Simulation summary

HSE06 run on cubic CrIrAl2 (space group Fm-3m) finished: theoretical E_g = 0.00 eV
HSE06+D3 run on monoclinic PtS2Cl2 (space group C2/m), atomically thin sheet, 2 layers finished: theoretical E_g = 1.39 eV
MS-PBEl run on TaSn2Se6 (space group C2/m), sheet, 1 layer finished: theoretical E_g = 0.00 eV
LAK run on half-Heusler ZrPdGe, (110) surface, 6.5 Å film finished: theoretical E_g = 0.00 eV
HSE06 run on GaO (space group P41212), (001) surface, 11.2 Å film finished: theoretical E_g = 0.00 eV
HSE06 run on SrZn2 (space group P63/mmc) finished: theoretical E_g = 0.00 eV
r²SCAN run on monoclinic Cs2PbCd2Se4 (space group C2/m) finished: theoretical E_g = 1.84 eV
HSE12s run on BiSb2GaTe6 (space group P1), sheet, 2 layers finished: theoretical E_g = 0.86 eV
HSE06 run on trigonal Al2BP2As (space group P3m1), (11-20) surface, 7.4 Å film finished: theoretical E_g = 1.60 eV
LDA run on LaAg2Zn, (11-20) film, about 11 Å thick (on the ordered crystal's own axes), with Au for the outermost Ag finished: theoretical E_g = 0.00 eV
HSE06 run on hexagonal USi2, (11-20) surface, 10.0 Å film finished: theoretical E_g = 0.00 eV
HSE06 run on rhombohedral NaAg3ZrSe3S (space group R3m) finished: theoretical E_g = 2.10 eV
HSE06 run on monoclinic Sc6N5 (space group C2/m), (110) surface, 13.6 Å film finished: theoretical E_g = 0.00 eV
GW (G0W0@r2SCAN) run on monoclinic SnSeTe (space group C2) finished: theoretical E_g = 0.91 eV
HSE06 run on tetragonal Nb4MoGe3 (space group I4/mcm), (101) surface, 11.3 Å film finished: theoretical E_g = 0.00 eV
PBEsol run on cubic TiIrPdCu (space group F-43m) finished: theoretical E_g = 0.00 eV
N12-SX run on orthorhombic CsAlSe2 (space group Ama2), (110) surface, 8.3 Å film finished: theoretical E_g = 3.31 eV
LC-ωPBE run on monoclinic ordered ScAgHf0.5Zr0.5S4 (space group C2/m) finished: theoretical E_g = 6.11 eV
HSE06 run on hexagonal LaScO3 (space group P-6m2) finished: theoretical E_g = 2.88 eV; vs measured: LaScO3 (Pnma): band gap 6.0 eV (onset of optical conductivity)
HSE06 run on monoclinic Ti3Nb3Ta2C6 (space group Pm) finished: theoretical E_g = 0.00 eV
rev-vdW-DF2 run on tetragonal Nb2RuSi2 (space group P4/mbm) finished: theoretical E_g = 0.00 eV
HSE06 run on cubic NbWMo2 (space group F-43m) finished: theoretical E_g = 0.00 eV
HSE06 run on hexagonal Hf4SnC2Se (space group P-6m2), (11-20) surface, 8.4 Å film finished: theoretical E_g = 0.00 eV
WC run on orthorhombic SrCaGeO4 (space group Cmcm) finished: theoretical E_g = 2.85 eV
HSE06 run on hexagonal Sb2Si3S9 (space group P63/m) finished: theoretical E_g = 2.88 eV
vdW-DF2 run on monoclinic La4RuAu (space group C2/c), (100) surface, 8.3 Å film finished: theoretical E_g = 0.00 eV
HSE06 run on Mg2Pd4Sn3, (001) film, about 9 Å thick ({0001} on the underlying hexagonal axes), with Pb for the outermost Sn finished: theoretical E_g = 0.00 eV
HSE12s run on Hf2CrN3 (space group Immm), (010) surface, 8.9 Å film finished: theoretical E_g = 0.00 eV
r2SCAN+SOC run on monoclinic NbCuTe2 (space group P21/m), (001) surface, 13.8 Å film finished: theoretical E_g = 0.00 eV
HSE06 run on YNbO4 (space group P2/c), (010) surface, 10.8 Å film finished: theoretical E_g = 4.86 eV; vs measured: YNbO4 (C2/c): optical gap 4.4 eV (at an unstated temperature, from Tauc plots of transmittance, on a single crystal)
DD-r2SCANH run on monoclinic Na2YScSe4 (space group P2/m) finished: theoretical E_g = 2.78 eV
MVS run on rhombohedral YHfN2 (space group R-3m), (11-20) surface, 4.9 Å film finished: theoretical E_g = 0.00 eV